First-principles data

Task: estimate the DFT (PBE) result for CuAu-type In0.5Ga0.5As (-0.75% (001) biaxial strain) (remark: without LO-TO splitting).
Answer: ω_max(Γ) 228 cm-1

Q: What does DFT (PBEsol) give for Li2CuTlAs2 (space group R3m) (at 10 GPa)?
A: The cell parameter a is 4.079 angstrom, the lattice parameter c is 20.49 angstrom, the density is 7.285 g/cm3, the ⟨dNN⟩ is 2.427 angstrom and the mean distance between the thallium site and the 4 closest atoms is 2.659 angstrom.

Q: What does CHGNet 0.3.0 (machine-learned potential) give for Hf3VO8 (space group C2/m) (+3% uniaxial strain along [010], other dimensions held)?
A: The total energy per atom referenced to zero strain is 12.19 meV/atom and the uniaxial stress (tension positive) is 10.41 GPa.

Q: What does HSE06@PBE give for ordered LiZn0.5Cd0.5P (space group P-4m2) (under uniaxial strain of -2% in the [100] direction)?
A: The calculated minimum direct band gap is 1.714 eV.

Task: estimate the GFN1-xTB (tight binding) result for Ga5AlP3As3 (space group Pm) (+2.4% (010) biaxial strain).
Answer: volume per atom 24 A^3/atom

Q: What does Stillinger-Weber (force field) give for ordered Cd0.8Hg0.2Te (space group R3m)?
A: The arithmetic mean of the Voigt and Reuss shear moduli is 18.73 GPa, the Hill-averaged Young's modulus is 49.00 GPa, the C11 is 69.75 GPa, the C12 is 30.23 GPa, the C13 is 27.73 GPa and the C33 is 72.15 GPa.

Task: estimate the GLLB-SC result for Sb2Se2Te (space group R-3m).
Answer: calculated energy gap 0.6 eV

Task: estimate the PET-OMat-S (machine-learned potential) result for InAs.
Answer: volume per atom 30 A^3/atom
When it is measured, the volume is 27.79 Å³/atom (diffraction).

Q: What does DFT (PBEsol) give for Fe7Mn (space group P-6m2)?
A: The density is 9.390 g/cm3, the ⟨dNN⟩ is 2.379 angstrom, the cell parameter a is 2.432 angstrom, the lattice parameter c is 15.39 angstrom and the mean distance between the manganese site and the 12 closest atoms is 2.412 angstrom.

Task: estimate the PBE+D3 result for CsCl-type CaHg.
Answer: formation energy per atom -0.6 eV atom⁻¹
In the lab, it shows a formation enthalpy of -114 kJ/mol (298 K, Knudsen effusion mass spectrometry).

Task: estimate the DFT-LDA result for ScB2As3 (space group P-3m1) (remark: doubtful: it includes the strain energy of another functional's geometry).
Answer: formation energy per atom 0.1 eV atom⁻¹

Task: estimate the r2SCAN meta-GGA result for InAlO3 (space group R3m).
Answer: volume per atom 11 A^3/atom